Simulation summary

When YAl2 in P6/mmm (-2% biaxial strain in the (0001) plane) is calculated with hybrid DFT (HSE06), the volume is 20.4 Å^3/atom.
We ran AM05 on CaBiS₂Cl in C2/m and found that its volume is 26.4 Å^3/atom.
We ran PET-OMAD-S (machine-learned potential) on ordered CsK₁.₅Na₀.₅H₂F in C2 (+0.5% (001) biaxial strain) and found that its volume is 22.9 Å^3/atom.
We ran optB88-vdW on Ti3Al in P63/mmc and found that its volume is 16.5 Å^3/atom. Experimentally, it has a volume of 16.72 Å³/atom (300 K, diffraction).
We ran DFT (r2SCAN) on Sr₄NiPtCu₂P₄ in Imm2 (+2% (001) biaxial strain) and found that its volume is 21.4 Å^3/atom.
We ran SCAN+rVV10 on Na₂ZnSiS₂Se₂ in Fmm2 (+2.4% (010) biaxial strain) and found that its volume is 24.6 Å^3/atom.
We ran DFT-PBEsol on MgNi₂Al in P4/mmm (uniaxially strained by +2.25% along [110]) and found that its volume is 12.8 Å^3/atom.
When Cd₂Ge in Fm-3m is calculated with PET-MAD-S 1.6 (machine-learned potential), the volume is 23.1 Å^3/atom.